{"compound": "(010) InSb3Se6 surface", "space_group": "P2_1/m", "system": "8.2 Å film", "method": "N12", "calculated minimum direct band gap [eV]": 1.131}
{"compound": "InSnSe3", "space_group": "P-31m", "system": "two-dimensional crystal, 1 layer", "method": "HSE06+D3", "calculated minimum direct band gap [eV]": 1.854}
{"compound": "(010) Sr2ZrSnO6 surface", "space_group": "P2_1/c", "system": "8.7 Å film", "method": "SG4", "calculated minimum direct band gap [eV]": 2.622}
{"compound": "(010) Mg2CdZnSe4 surface", "space_group": "Cm", "system": "10.4 Å film", "method": "mBEEF", "calculated minimum direct band gap [eV]": 2.790}
{"compound": "zirconium(IV) selenide (ZrSe2)", "space_group": "P6_3mc", "system": "two-dimensional crystal, 4 layers", "experimental value": "bulk ZrSe2 (P-3m1): smallest direct gap 1.61 eV", "method": "TASK", "calculated minimum direct band gap [eV]": 1.766}
{"compound": "barium magnesium tetrafluoride (BaMgF4)", "space_group": "Cmc2_1", "system": "(010) surface, 7.3 Å film", "experimental value": "bulk BaMgF4 (Cmc21): optical gap 9.5 eV (absorption onset from transmission and excitation spectra)", "method": "BEEF-vdW", "calculated minimum direct band gap [eV]": 6.446}
{"compound": "(100) Mg2Cd3S5 surface", "space_group": "I-4m2", "system": "6.1 Å film", "method": "HSE06", "calculated minimum direct band gap [eV]": 3.067}
{"compound": "B5P2AsSb2", "space_group": "Imm2", "method": "HSE06", "calculated minimum direct band gap [eV]": 1.158, "hole conductivity effective mass (directional harmonic mean) [m0]": 0.242}